Computed values

r2SCAN+U gives GdNi3O6 (C2/m) a volume per atom of 12 A^3/atom. r²SCAN predicts that CaBi2ZrS6 (P21/c) has a volume per atom of 25 A^3/atom. r²SCAN predicts that LuFeSi2 (Cmcm) has a volume per atom of 16 A^3/atom. r²SCAN gives Ti3VN4 (Cmmm) a volume per atom of 9 A^3/atom. r2SCAN+rVV10 predicts that Ta(CN2)N (Pmn21) has a volume per atom of 12 A^3/atom. r2SCAN+rVV10 gives xenon(II) bromide (XeBr2) (Pmma) (spin polarization neglected) a volume per atom of 40 A^3/atom. r²SCAN gives FeRu2RhAl5 (Cmcm) a volume per atom of 13 A^3/atom. r²SCAN predicts that CuGaO3 (Immm) has a volume per atom of 11 A^3/atom. r2SCAN+rVV10 predicts that Mn2VS3 (R-3m) has a volume per atom of 17 A^3/atom. HSEsol gives Cs2AgRhCl6 (Fm-3m) a volume per atom of 25 A^3/atom. r²SCAN gives YAu3O3 (R-3c) a volume per atom of 16 A^3/atom. r²SCAN gives CuGa2Si2N5 (Pna21) a volume per atom of 10 A^3/atom. r²SCAN gives CaRuInGe2 (P21/m) (spin polarization neglected) a volume per atom of 21 A^3/atom. r2SCAN+rVV10 gives B2TeS2 (P-1) a volume per atom of 20 A^3/atom. r²SCAN predicts that La2Fe3Ga14 (I4mm) has a volume per atom of 18 A^3/atom. r2SCAN+rVV10 predicts that LaAl3Te6 (Cc) has a volume per atom of 36 A^3/atom. r2SCAN+rVV10 gives NbVSe4 (P-6m2) a volume per atom of 21 A^3/atom. When Tb2O3 (C2/m) is measured, the volume is 14.19 Å³/atom (diffraction). r²SCAN gives diterbium trioxide (Tb2O3) (C2/c) a volume per atom of 15 A^3/atom. In the lab, LaCoAl4 (Pmma) shows a volume of 18.40 Å³/atom (diffraction). r²SCAN gives LaCoAl4 (Pmma) a volume per atom of 18 A^3/atom. r²SCAN predicts that BaBiSnF7 (R-3) has a volume per atom of 17 A^3/atom. r2SCAN+rVV10 predicts that SiSeF8 (I-4) has a volume per atom of 15 A^3/atom. r²SCAN predicts that Nb5CuB3 (Pmmn) has a volume per atom of 13 A^3/atom. r2SCAN+rVV10 predicts that NiMnS2 (P-3m1) has a volume per atom of 15 A^3/atom. HSE predicts that VBO4 (I41/amd) has a volume per atom of 8 A^3/atom.